Computed values

CdZn$_2$Ga$_2$O$_6$ in #160 was studied in MACE-MPA-0+D3(BJ) (machine-learned potential), where its shear modulus (Hill average) equals 32.93 GPa, its Young's modulus (Hill average) equals 91.90 GPa, its elastic constant C11 equals 189.7 GPa, its elastic constant C12 equals 131.6 GPa, its elastic constant C13 equals 102.9 GPa and its elastic constant C33 equals 269.3 GPa.

In the lab, InSb (F-43m) shows a shear modulus of 24.2 GPa (zincblende, isotropic polycrystal average), a Young's modulus of 61.9 GPa (zincblende, isotropic polycrystal average), a C11 of 67.2 GPa (ZnS type, single crystal, adiabatic), a C12 of 36.45 GPa (zincblende), a C44 of 30.2 GPa (cubic ZnS structure) and a Poisson's ratio of 0.298 (isotropic average of measured elastic constants). Within MACE-MPA-0+D3(BJ) (machine-learned potential), indium antimonide-I is found to have a shear modulus (Hill average) of 16.92 GPa, a Young's modulus (Hill average) of 45.09 GPa, an elastic constant C11 of 56.50 GPa, an elastic constant C12 of 39.05 GPa, an elastic constant C44 of 26.30 GPa and a Poisson's ratio (Hill average) of 0.333.

Within PET-OMat-S (machine-learned potential), LaTiO2S in P4/mmm is found to have a shear modulus (Hill average) of 45.72 GPa, a Young's modulus (Hill average) of 123.2 GPa, an elastic constant C11 of 265.8 GPa, an elastic constant C12 of 150.2 GPa, an elastic constant C13 of 51.25 GPa and an elastic constant C33 of 213.1 GPa.

Nb$_2$W$_2$CN in #99 was studied in PET-OMat-S (machine-learned potential), where its shear modulus (Hill average) equals 140.1 GPa, its Young's modulus (Hill average) equals 360.6 GPa, its elastic constant C11 equals 415.6 GPa, its elastic constant C12 equals 198.3 GPa, its elastic constant C13 equals 193.3 GPa and its elastic constant C33 equals 552.9 GPa.

Within MACE-MPA-0+D3(BJ) (machine-learned potential), SnTeO$_4$ in #65 is found to have a shear modulus (Hill average) of 57.45 GPa, a Young's modulus (Hill average) of 155.3 GPa, a Poisson's ratio (Hill average) of 0.352, a longitudinal speed of sound in a polycrystal of 6.296 km/s, a transverse speed of sound in a polycrystal of 3.011 km/s and an elastic Debye temperature of 422.8 K.

silver gallium telluride (AgGaTe$_2$) in #122 was studied in PET-OMat-S (machine-learned potential), where its shear modulus (Hill average) equals 15.78 GPa, its Young's modulus (Hill average) equals 41.83 GPa, its elastic constant C11 equals 54.67 GPa, its elastic constant C12 equals 34.24 GPa, its elastic constant C13 equals 33.16 GPa and its elastic constant C33 equals 49.48 GPa.

Within GFN1-xTB (tight binding), Ge$_2$Si in #44 is found to have a shear modulus (Hill average) of 37.01 GPa and a Young's modulus (Hill average) of 95.09 GPa.

Within MACE-MPA-0 (machine-learned potential), HfNbO4 in P21/c is found to have a shear modulus (Hill average) of 72.76 GPa, a Young's modulus (Hill average) of 195.3 GPa, a Poisson's ratio (Hill average) of 0.342, a longitudinal speed of sound in a polycrystal of 6.402 km/s, a transverse speed of sound in a polycrystal of 3.135 km/s and an elastic Debye temperature of 451.2 K.

Fe$_9$PtPd$_2$ in #123 was studied in MACE-MPA-0 (machine-learned potential), where its shear modulus (Hill average) equals 41.88 GPa, its Young's modulus (Hill average) equals 114.8 GPa, its elastic constant C11 equals 168.5 GPa, its elastic constant C12 equals 136.9 GPa, its elastic constant C13 equals 138.6 GPa and its elastic constant C33 equals 163.9 GPa.

Within MACE-MPA-0 (machine-learned potential), MgHg$_4$S$_5$ in #119 (on the lattice of CdHg4S5) is found to have a shear modulus (Hill average) of 16.46 GPa, a Young's modulus (Hill average) of 43.87 GPa, an elastic constant C11 of 71.84 GPa, an elastic constant C12 of 21.79 GPa, an elastic constant C13 of 37.58 GPa and an elastic constant C33 of 54.64 GPa.

Cu$_2$GaAlO$_4$ in #164 was studied in MACE-MPA-0+D3(BJ) (machine-learned potential), where its shear modulus (Hill average) equals 65.32 GPa, its Young's modulus (Hill average) equals 172.9 GPa, its elastic constant C11 equals 248.2 GPa, its elastic constant C12 equals 85.56 GPa, its elastic constant C13 equals 96.08 GPa and its elastic constant C33 equals 485.4 GPa.

Within DFT-PBEsol, Mg$_2$AsI in #160 is found to have a shear modulus (Hill average) of 9.26 GPa, a Young's modulus (Hill average) of 24.63 GPa, an elastic constant C11 of 56.72 GPa, an elastic constant C12 of 31.64 GPa and an elastic constant C13 of 9.60 GPa.

In the lab, ZnTe (F-43m) shows a shear modulus of 23.5 GPa and a Young's modulus of 61.1 GPa. hexagonal zinc telluride in #186 was studied in DFT-PBEsol, where its shear modulus (Hill average) equals 23.71 GPa, its Young's modulus (Hill average) equals 61.46 GPa, its elastic constant C11 equals 84.27 GPa, its elastic constant C12 equals 37.37 GPa, its elastic constant C13 equals 27.17 GPa and its elastic constant C33 equals 99.84 GPa.

InB$_4$Sb$_5$ in #8 was studied in PET-OMat-S (machine-learned potential), where its shear modulus (Hill average) equals 50.04 GPa and its Young's modulus (Hill average) equals 123.2 GPa.

Pb$_2$ZrNbO$_6$ in #107 was studied in MACE-MPA-0 (machine-learned potential), where its shear modulus (Hill average) equals 27.89 GPa, its Young's modulus (Hill average) equals 76.85 GPa, its elastic constant C11 equals 172.0 GPa, its elastic constant C12 equals 96.49 GPa, its elastic constant C13 equals 80.63 GPa and its elastic constant C33 equals 114.7 GPa.

In the lab, GaP (F-43m) shows a shear modulus of 55.3 GPa (isotropic average of measured elastic constants) and a Young's modulus of 142 GPa. gallium phosphide (GaP) in #166 was studied in DFT-PBE, where its shear modulus (Hill average) equals 49.93 GPa, its Young's modulus (Hill average) equals 120.7 GPa, its elastic constant C11 equals 138.3 GPa, its elastic constant C12 equals 36.81 GPa and its elastic constant C13 equals 24.56 GPa.

Within PET-MAD-S 1.6+D3(BJ) (machine-learned potential), GaB$_5$N$_5$P in #8 is found to have a shear modulus (Hill average) of 55.37 GPa and a Young's modulus (Hill average) of 134.8 GPa.

Within PET-OMAD-S (machine-learned potential), Al$_4$P$_3$As in #121 is found to have a shear modulus (Hill average) of 40.83 GPa, a Young's modulus (Hill average) of 104.4 GPa, an elastic constant C11 of 114.8 GPa, an elastic constant C12 of 60.28 GPa, an elastic constant C13 of 60.48 GPa and an elastic constant C33 of 114.8 GPa.

TiPtZn2 in Fm-3m was studied in MACE-MPA-0 (machine-learned potential), where its shear modulus (Hill average) equals 41.15 GPa, its Young's modulus (Hill average) equals 112.5 GPa, its elastic constant C11 equals 149.0 GPa, its elastic constant C12 equals 136.1 GPa, its elastic constant C44 equals 108.1 GPa and its Poisson's ratio (Hill average) equals 0.366.

Within SevenNet-l3i5 (machine-learned potential), ZrNi$_3$ in #221 (on the lattice of TiNi3) is found to have a shear modulus (Hill average) of 76.41 GPa, a Young's modulus (Hill average) of 212.2 GPa, an elastic constant C11 of 390.7 GPa, an elastic constant C12 of 281.2 GPa, an elastic constant C44 of 95.54 GPa and a Poisson's ratio (Hill average) of 0.389.

TaSi$_7$C$_8$ in #156 was studied in PET-OMat-S (machine-learned potential), where its shear modulus (Hill average) equals 116.3 GPa, its Young's modulus (Hill average) equals 293.2 GPa, its elastic constant C11 equals 430.3 GPa, its elastic constant C12 equals 95.71 GPa, its elastic constant C13 equals 76.48 GPa and its elastic constant C33 equals 476.1 GPa.

Within PET-OMAD-S (machine-learned potential), Sc4In3N7 in R-3m (R-3m order with 14% unlike pairs) is found to have a shear modulus (Hill average) of 124.1 GPa, a Young's modulus (Hill average) of 306.0 GPa, an elastic constant C11 of 376.1 GPa, an elastic constant C12 of 105.4 GPa, an elastic constant C13 of 96.74 GPa and an elastic constant C33 of 368.4 GPa.

MnFeCo$_3$Pt$_3$ in #99 was studied in PET-OMat-S (machine-learned potential), where its shear modulus (Hill average) equals 85.02 GPa, its Young's modulus (Hill average) equals 209.1 GPa, its elastic constant C11 equals 190.1 GPa, its elastic constant C12 equals 80.56 GPa, its elastic constant C13 equals 104.8 GPa and its elastic constant C33 equals 206.0 GPa.

LaAsIn2O6 in P-3m1 was studied in MACE-MPA-0+D3(BJ) (machine-learned potential), where its shear modulus (Hill average) equals 41.47 GPa, its Young's modulus (Hill average) equals 111.5 GPa, its elastic constant C11 equals 183.3 GPa, its elastic constant C12 equals 114.3 GPa, its elastic constant C13 equals 85.70 GPa and its elastic constant C33 equals 149.0 GPa.